Simulation summary

## Ca2Rb3Cl7 [I4/mmm]
GGA-PBEsol results
lattice constant a: 5.311 Å
lattice constant c: 26.79 Å
density: 2.570 g/cm³
mean distance to the nearest neighbour: 2.832 Å
shortest distance from Rb to its first shell of neighbours: 3.177 Å
longest distance from Rb to its first shell of neighbours: 3.784 Å

## quaternary Heusler GaCoFeCr
GGA-PBEsol results
mean Fermi velocity: 1.750 10⁵ m/s

## Cs2PbCuBr6 [Fm-3m]
r2SCAN+rVV10 results
remark: doubtful
density of states within about 0.2 eV of the Fermi level: 0.225 states/eV per atom

## Si [Pm-3m], +2% biaxial strain in the (111) plane, other dimensions held
PET-OMAD-S (machine-learned potential) results
energy relative to the unstrained cell: 7.967 meV/atom
mean in-plane stress, positive in tension: 4.037 GPa

## Zn3HgCd2Te6 [P3m1], P3m1 order with 30% unlike pairs
GGA-PBEsol results
volume: 31.1 Å³/atom

## SnMgS2, two-dimensional crystal, +2% uniaxial strain along a shortest lattice vector
r²SCAN results
remark: doubtful
mean electron effective mass: 0.48 m_e

## CoV2YH6 [Amm2]
LDA results
volume: 7.6 Å³/atom

## ScSbTe3 [C2]
LDA results
density: 6.424 g/cm³
mean distance to the nearest neighbour: 2.869 Å
lattice constant a: 10.65 Å
lattice constant b: 7.519 Å
lattice constant c: 7.397 Å
β of the conventional cell: 106.5 °

## Al2NbTi [Pmmm]
GGA-PBEsol results
calculated band gap: 0.00 eV

## 2H-SiC
RPBE results
remark: without LO-TO splitting
highest zone-center phonon frequency: 803 cm-1
measured: SiC (3-layer polytype, F-43m): highest zone-centre phonon 795 cm⁻¹ (Raman)

## NbTaSe3 [P21/m], +1.5% uniaxial strain along [010]
GGA-PBE results
density of states within about 0.2 eV of the Fermi level: 0.443 states/eV per atom
energy relative to the unstrained cell: 1.214 meV/atom
uniaxial stress, positive in tension: 1.611 GPa

## Ge2SbScTe5 [P3m1]
HSE06 results
calculated smallest direct gap: 0.660 eV

## FePdTl2F7 [Imma]
PBE+U results
volume: 17.0 Å³/atom

## PtIrTi2Si4 [Pm], -1.5% biaxial strain in the (100) plane
LDA results
density of states within about 0.2 eV of the Fermi level: 0.399 states/eV per atom
energy relative to the unstrained cell: 6.385 meV/atom
mean in-plane stress, positive in tension: -4.975 GPa

## TaNbV2O10 [Pm], +1.2% biaxial strain in the (100) plane
GGA-PBEsol results
calculated band gap: 1.62 eV

## L12 Cu3Pd [Pm-3m]
GGA-PBE results
lattice constant a: 3.713 Å
density: 9.635 g/cm³
mean distance to the nearest neighbour: 2.626 Å
measured: a = 3.722 Å (L1_2)

## Hf3Si3N8 [R3], on the lattice of Hf3Ge3N8
GGA-PBEsol results
mean distance to the nearest neighbour: 1.849 Å
mean distance from the Si site to its 4 nearest neighbours: 1.839 Å

## AlB6N7 [Fmm2]
PET-OMat-S+D3(BJ) (machine-learned potential) results
volume: 9.2 Å³/atom

## VTl3Cs2O4 [Ibam]
PBE+U results
volume: 32.6 Å³/atom

## Mn12Ho2Sb3P4 [P-6]
GGA-PBE results
volume: 14.8 Å³/atom

## Cd3SnSe2Te2 [C2/m]
MACE-MPA-0 (machine-learned potential) results
remark: without LO-TO splitting
highest zone-center phonon frequency: 131 cm-1

## AlGa3Zn2O8 [R-3m], +1.5% biaxial strain in the (0001) plane
GGA-PBEsol results
volume: 10.4 Å³/atom

## ScAlO3 [P3m1], at 4.5 GPa
GGA-PBEsol results
volume: 10.4 Å³/atom
measured: ScAlO3 (Pnma) at ambient pressure: volume 9.30 Å³/atom (293 K, diffraction)

## CdCl2, sheet
GGA-PBEsol results
remark: without LO-TO splitting
highest zone-center phonon frequency: 234 cm-1